Crystal  Symmetry  Theory  Volume per atom [Å^3/atom]  lab value
TlSbSe2  #186  r2SCAN+rVV10  28.4  TlSbSe2 (Cmmm): volume 28.21 Å³/atom (diffraction)
Sr2CeTa2N6  #139  r2SCAN meta-GGA  14.9  -
Cs2LiGaF6  #160  r2SCAN meta-GGA  16.0  Cs2LiGaF6 (P-3m1): volume 17.20 Å³/atom (diffraction)
Lu2RuZn  P4/mmm  r2SCAN meta-GGA  19.2  -
NaGaAs  #129  r2SCAN meta-GGA  23.4  -
AgMoO2(AsO4)  #2  r2SCAN meta-GGA  13.3  -
Ag3AuI4  #221  r2SCAN+rVV10  27.5  -
Cs2TlBiF6  #225  HSE06 hybrid DFT  24.2  volume 23.01 Å³/atom (diffraction)
Ba5HgGe2  #140  r2SCAN meta-GGA  40.5  -
LaZn2Al2  #139  r2SCAN meta-GGA  19.8  volume 20.29 Å³/atom (diffraction)
RbFeS2  C2/c  r2SCAN+rVV10  26.1  -
Er7Ni2Te2  Imm2  r2SCAN meta-GGA  25.4  volume 25.26 Å³/atom (110 K, diffraction)
GeCl2 (germanous chloride)  #91  rev-vdW-DF2  27.8  -
MgNi2B2  #139  r2SCAN meta-GGA  9.8  -
Ge3(BO3)N3  #176  r2SCAN meta-GGA  12.3  -
In2SeS  C2/c  r2SCAN+rVV10  24.0  -
KNiO2  #122  r2SCAN+U  14.8  -
NaMgHgBi  #216  r2SCAN meta-GGA  24.8  -
LiI·H2O  #51  r2SCAN+rVV10  15.1  -
BaZnSi2O6  #15  r2SCAN meta-GGA  12.4  -
RbTl3(TeO3)2  #5  r2SCAN+rVV10  20.5  -
Li2TiS3  #15  r2SCAN+rVV10  16.0  -
Sc2ZrS4  Cmmm  r2SCAN meta-GGA  19.9  -
RbCaCl3 (rubidium calcium trichloride)  #167  r2SCAN meta-GGA  30.4  -